Calculated properties

hybrid DFT (HSE06) run on Sn5Si2C (P3m1, No. 156), under 4 GPa finished: average DOS within approximately ±0.2 eV of the Fermi level = 0.141 states/eV per atom
SOGGA run on HgMg4SSe4 (R3m, No. 160) finished: E_f = -0.97 eV atom⁻¹
DFT-PBEsol run on In3Al2Sb3As2 (R3m, No. 160), under 1.5 GPa finished: cell volume per atom = 28.9 Å³/atom
PET-MAD-S 1.6 (machine-learned potential) run on CoSb3 (Im-3), at 0.5 GPa finished: cell volume per atom = 23.1 Å³/atom; vs measured: CoSb3 (Im-3) at ambient pressure: volume 23.05 Å³/atom (diffraction)
hybrid DFT (HSE06) run on SrRh3Zn2 (P6/mmm, No. 191) (remark: doubtful: it includes the strain energy of another functional's geometry) finished: E_f = -0.42 eV atom⁻¹
hybrid DFT (HSE06) run on Gd2BiO2 (I4/mmm, No. 139), +1% equibiaxial strain in (001) finished: calculated energy band gap = 0.00 eV
DFT (r2SCAN) run on Rb2NaInCl4 (P2/m, No. 10), with the lattice vectors of Rb2NaInBr4 (remark: without LO-TO splitting) finished: maximum zone-center phonon frequency (no LO-TO splitting) = 138 1/cm
DFT (LDA) run on ScZr3C (Pm-3m) finished: cell volume per atom = 18.9 Å³/atom
PET-OMat-S+D3(BJ) (machine-learned potential) run on Sb2Se2Te (R-3m, No. 166), -2% [11-20] uniaxial strain finished: minimum optical phonon frequency ω_min at the Γ point (imaginary modes negative) = 58.93 1/cm
GAM run on Na2HfBr6 (C2/m, No. 12) finished: E_f = -1.43 eV atom⁻¹
DFT-PBEsol run on Zn2Y2Cu2As3P (Cm, No. 8), -1% equibiaxial strain in (001) finished: total energy per atom referenced to zero strain = 1.005 meV per atom, average in-plane stress (tensile positive) = -0.916 GPa
PET-MAD-S 1.6 (machine-learned potential) run on Cu2AgZn (P4mm, No. 99) finished: E_f = 0.00 eV atom⁻¹
DFT-PBEsol run on MgSnTe2 (R-3m), at 1 GPa finished: average DOS within approximately ±0.2 eV of the Fermi level = 0.031 states/eV per atom
PET-OMAD-S (machine-learned potential) run on Cd3MgS3Te (P3m1, No. 156) finished: minimum optical phonon frequency ω_min at the Γ point (imaginary modes negative) = 26.82 1/cm
SevenNet-l3i5 (machine-learned potential) run on Ca2RhN2 (I4/mmm, No. 139) finished: G_Hill = 43.40 GPa, VRH-averaged elastic modulus E = 109.6 GPa, elastic tensor component C11 = 105.8 GPa, elastic tensor component C12 = 43.57 GPa, elastic tensor component C13 = 46.51 GPa, elastic tensor component C33 = 260.4 GPa
DFT-PBEsol run on ZnAgAsO4 (Cmcm, No. 63) (remark: doubtful) finished: static dielectric constant = 24.3